We ran HSE12s on the (101) facet of tetragonal Zn5Ag4Pd in P4/mmm (slab thickness = 9.1 Å) and found that its calculated band gap is 0.00 eV.
We ran GW (G0W0@PBEsol) on a sheet of Bi2STeI2 in Pm (2 layers) and found that its calculated band gap is 1.91 eV.
When the (100) surface of BaPtIn3 in P4/nmm (4.8 Å film) is calculated with HSE12s, the calculated band gap is 0.00 eV.
We ran HSE06 hybrid DFT on the (010) surface of MgBeCd2Te4 in Cm (6.6 Å film) and found that its calculated band gap is 2.48 eV.
When the (10-11) facet of rhombohedral NbLa6O12 in R-3 (slab thickness = 13.2 Å) is calculated with HSE06 hybrid DFT, the calculated band gap is 0.00 eV.
When cubic LiK7O4 in P-43m is calculated with DFT (PBEsol), the calculated band gap is 1.87 eV.
When the (010) facet of orthorhombic TaAgRb2S4 in Fddd (slab thickness = 6.8 Å) is calculated with r2SCAN meta-GGA, the calculated band gap is 2.73 eV.
When a (0001) slab of iridium (≈13 Å thick, Ir → Pt substitution at the outermost Ir sites) is calculated with HISS+SOC, the calculated band gap is 0.00 eV.
We ran r2SCAN meta-GGA on Ca2In2Bi3 in C2/m and found that its calculated band gap is 0.00 eV.
When a two-dimensional structure of monoclinic In2Sb4Te9 in Cm (2-layer) is calculated with sX-LDA, the calculated band gap is 0.53 eV.
When orthorhombic Sn2GaFe5 in Cmmm is calculated with PBEsol+DMFT, the calculated band gap is 0.00 eV.
When rhombohedral Ni3Ge2 in R-3m is calculated with r2SCAN meta-GGA, the calculated band gap is 0.00 eV.
When the (100) facet of tetragonal NiLaAs2 in P4/nmm (slab thickness = 7.9 Å) is calculated with HSE06 hybrid DFT, the calculated band gap is 0.00 eV.
When orthorhombic lanthanum diselenide in Immm is calculated with N12, the calculated band gap is 1.13 eV. As measured, LaSe2 (P21/c) has a band gap of 1.06 eV (film, optical transmission).
We ran r2SCAN meta-GGA on the (010) facet of monoclinic Hg2Cd2STe3 in Cm (slab thickness = 6.7 Å) and found that its calculated band gap is 1.31 eV.
When the (110) facet of orthorhombic CuIrLaCa in Amm2 (slab thickness = 8.6 Å) is calculated with BEEF-vdW, the calculated band gap is 0.00 eV.